Simulation summary

Formula & Space group & Case & lab value & Method & Remark & Result \\
\hline
Al$_9$Ba$_4$Ca$_2$ & R-3m & H in an interstitial position & - & r2SCAN meta-GGA & - & binding energy E$_b$ of one inserted H atom 0.64 eV; change in cell volume induced by one extra hydrogen atom -4.1 Å³; Δμ$_{tot}$ of the cell upon incorporation of a single H atom 0.00 μ_B \\
SiO2: α-quartz with 2 H added, structure 8895ed & - & - & - & our DFT code (PBEsol) & - & energy referenced to the starting point -2.62 eV \\
NiPtBe2 & Fm-3m & (110) surface, no spin & - & DFT (PBE) & - & γ$_{surf}$ 1.94 J/m2 \\
HHf$_2$OSc$_2$ & P-4m2 & - & - & DFT (PBE) & - & total magnetic moment per atom 0.00 μB per atom \\
Ge$_2$IrY & Immm & - & - & r2SCAN meta-GGA & - & average volume per atom 19.0 Å³ per atom \\
Sm-Ni-Bi compound SmNiBi$_2$ & #139 & - & - & r2SCAN meta-GGA & - & D$_{calc}$ 10.48 g/cm^3; formation energy with respect to competing phases 60 meV/atom; total density of states (TDOS) at E$_F$ 0.56 per eV per atom \\
HfO2: polar orthorhombic HfO2 with 1 C and 3 Si added, and 3 Hf removed, structure dd4fb5 & - & - & - & our DFT code (PBEsol) & - & energy referenced to the starting point -1.34 eV \\
Sn$_4$Zr$_5$ (11-22) & P6$_3$/mcm & - & - & r2SCAN meta-GGA & - & WF 4.09 eV \\
AlCaCu$_4$ & Cmmm & - & - & r2SCAN meta-GGA & - & total magnetic moment per atom 0.00 μB per atom \\
PdRaZn & P6$_3$/mmc & - & - & r2SCAN meta-GGA & - & enthalpy of formation -0.46 eV/atom \\
AcB2P2O2N5 & Pmn21 & - & - & r2SCAN meta-GGA & - & total magnetic moment per atom 0.00 μB per atom \\
ThNi4In & F-43m & - & - & r2SCAN meta-GGA & the magnetic order is undecided & total magnetic moment per atom 0.07 μB per atom \\
CrTh2N3 & Immm & - & - & r²SCAN+rVV10 & - & total magnetic moment per atom 0.00 μB per atom \\
BAs grown at 900 °C (anion share 0.4) with Be at a doping level of 10^18.6 cm⁻³ & - & - & - & VASP (PBEsol with hybrid band edges) & in holes, at the solubility limit & base-10 logarithm of the doping limit per cm³ 19.22 \\
VV⁰ with Sn at a back site in 3C-SiC strained by (−2%, −1.1%, −2%) & - & - & - & r²SCAN energies of spin-polarised determinants & - & energy of the spin-zero state above the triplet 0.16 eV \\
AgCuO$_2$ & P6$_3$/mmc & without spin polarization & AgCuO2 (R-3m): volume 12.39 Å³/atom (diffraction) & r2SCAN meta-GGA & - & average volume per atom 11.7 Å³ per atom \\
SiC: 4H-SiC with 3 C and 1 H added, and 1 Si removed, in charge state +1, structure 521a68 & - & - & - & our DFT code (PBEsol) & - & energy referenced to the starting point -0.74 eV \\
Na$_3$O$_4$V & I-43m & - & Na3O4V (phase not stated): formation enthalpy -420 kcal/mol (298 K) & r2SCAN meta-GGA & - & enthalpy of formation -2.26 eV/atom \\
I$_2$Li$_4$Te & R-3m & - & - & a fit to the RPA's screening (on r²SCAN's bands) & - & range-separation parameter μ 1.10 Å⁻¹ \\
As$_2$BaO$_{11}$Ta$_2$ & Cm & - & - & r2SCAN meta-GGA & - & enthalpy of formation -2.45 eV/atom \\
CsPdPtS$_3$ & C2/m & - & - & r²SCAN+rVV10 & - & D$_{calc}$ 5.87 g/cm^3; formation energy with respect to competing phases -9 meV/atom; atomisation energy per atom 4.23 eV/atom \\
NbS2Cl2 & P-1 & (001) surface & - & r²SCAN+rVV10 & - & E$_{vac}$ − E$_{VBM}$ (semilocal DFT) 5.78 eV; χ (semilocal DFT) 4.03 eV \\
CsF$_5$Zr & C2/c & - & - & r2SCAN meta-GGA & - & D$_{calc}$ 3.86 g/cm^3; atomisation energy per atom 5.36 eV/atom \\
BaO$_3$Po & Pna2$_1$ & - & - & HSE06 hybrid DFT & - & computed lowest direct bandgap 2.27 eV \\
hBN with C on B(0,-1) B(0,0) N(0,-1) N(0,1) at (+1, +1)% strain & - & - & - & our DFT code (HSE06) & - & Huang–Rhys parameter S 3.52; dipole moment difference between excited and ground states 18.4 D; triplet energy relative to the ground state 1.26 eV \\
Pb$_3$U & Pm-3m & - & - & r2SCAN meta-GGA & - & total magnetic moment per atom 0.00 μB per atom \\
Li$_2$MgN$_4$Ti$_2$ & P-4m2 & - & - & r2SCAN meta-GGA & - & computed lowest direct bandgap 3.11 eV \\
Ac & Fm-3m & (111) surface & - & r2SCAN meta-GGA & - & γ$_{surf}$ 0.63 J/m2 \\
CuNiY$_2$ & Fm-3m & - & - & r2SCAN meta-GGA & - & average volume per atom 19.9 Å³ per atom \\
Ge$_4$O$_{14}$Pb$_3$SnZn & C2 & - & - & r2SCAN meta-GGA & - & D$_{calc}$ 6.74 g/cm^3; formation energy with respect to competing phases 29 meV/atom; atomisation energy per atom 4.65 eV/atom \\
PbOF & P-4m2 & (001) surface & - & r2SCAN meta-GGA & - & γ$_{surf}$ 0.12 J/m2 \\
Mg$_3$NiPd$_2$ & Cmmm & - & - & r2SCAN meta-GGA & the magnetic order is undecided & total magnetic moment per atom 0.05 μB per atom \\